Compound, Symmetry, Case, experiment, Functional, Average volume per atom [Å³/atom]
Pt3CTe, P21/c, -, -, r2SCAN+rVV10, 17.9
SrTa2H7, "I41md, No. 109", -, -, r2SCAN meta-GGA, 9.1
ZrAu2Al2, "I222, No. 23", -, -, r2SCAN meta-GGA, 18.2
TbInSb2, "P4/mmm, No. 123", -, -, r2SCAN+rVV10, 29.4
ScGe, "Cmcm, No. 63", -, -, r2SCAN meta-GGA, 19.1
Cr2SiBi, "P-1, No. 2", -, -, r2SCAN+rVV10, 18.3
TiTa2VCr5, P-3m1, -, -, r2SCAN meta-GGA, 13.7
BeWO3, "P21/c, No. 14", -, -, r2SCAN meta-GGA, 9.3
Sc6MnNi, "Pnma, No. 62", -, -, r2SCAN meta-GGA, 21.2
RhAu3Sb2, Pbam, -, -, r2SCAN+rVV10, 20.4
SnGeS3, P21/m, -, SnGeS3 (P21/c): volume = 24.47 Å³/atom (diffraction), rev-vdW-DF2, 24.0
Cs2SiAs2, "Ibam, No. 72", -, volume = 35.06 Å³/atom (diffraction), r2SCAN meta-GGA, 36.2
YSbSe, "P4/nmm, No. 129", -, -, r2SCAN+D4, 25.1
beta-Sn, -, spin-restricted, "Sn (I41/amd): volume = 27.06 Å³/atom (298 K, diffraction)", r2SCAN+rVV10, 27.1
Ru3AlSb4, "P2/m, No. 10", spin-restricted, -, r2SCAN+rVV10, 19.3
SnNbO3, "P2/c, No. 13", -, -, r2SCAN+rVV10, 14.4